[r2SCAN+SOC] Tl3VSe3S (R3m): volume = 29 Å³/atom
[HSEsol] TiNbN (P4/nmm): volume = 12 Å³/atom
[DFT (r2SCAN)] Ti2Mn2Ru (R-3m) (remark: doubtful): volume = 15 Å³/atom
[rev-vdW-DF2] HfSSe (P3m1), -3% biaxial strain in the (0001) plane: volume = 22 Å³/atom
[hybrid DFT (HSE06)] SrPd2Pt2Ag (Imm2): volume = 19 Å³/atom
[PET-MAD-S 1.6 (machine-learned potential)] Cs2RbAgF4 (Immm): volume = 23 Å³/atom
[MACE-MPA-0+D3(BJ) (machine-learned potential)] Y3Sc2InN6 (C2/m), +3.6% uniaxial strain along [010]: volume = 13 Å³/atom
[hybrid DFT (HSE06)] Li2TlPO4 (I-42m), -1.5% uniaxial strain along [100]: volume = 13 Å³/atom
[PET-OMAD-S (machine-learned potential)] chalcopyrite AgAlS2 (I-42d): volume = 21 Å³/atom [observed: volume 20.80 Å³/atom (diffraction)]
[PBEsol+D3(BJ)] BaSrSn2S6 (Amm2): volume = 22 Å³/atom
[hybrid DFT (HSE06)] Nb3Mo2WB6 (C2): volume = 11 Å³/atom
[SCAN] SrGe2Se3 (P-3m1): volume = 25 Å³/atom